Calculated properties

Q: What does HSE06 give for orthorhombic KVO3 (potassium metavanadate) (No. 57)?
A: The calculated band gap is 4.7 eV.
When it is measured, the band gap is 3.1 eV (powder, 295 K, diffuse reflectance).

Q: What does HSE06 give for monoclinic C5H10 (No. 14)?
A: The calculated band gap is 8.2 eV.

Q: What does r2SCAN give for Nb5CrMn4 (P4/mmm)?
A: The calculated band gap is 0.0 eV.

Task: estimate the r2SCAN result for rhombohedral Li3PrSe3 (No. 148) (remark: 4f levels left out).
Answer: calculated band gap 2.7 eV

Q: What does HSE06 give for orthorhombic AgAlSTe (No. 24)?
A: The calculated band gap is 1.9 eV.

Q: What does HSE06 give for HgTeI (C2/m)?
A: The calculated band gap is 1.3 eV.

Q: What does HSE06 give for monoclinic Lu2MoO6 (No. 15)?
A: The calculated band gap is 3.2 eV.

Q: What does r2SCAN give for orthorhombic As2Cu5Sr (No. 71)?
A: The calculated band gap is 0.0 eV.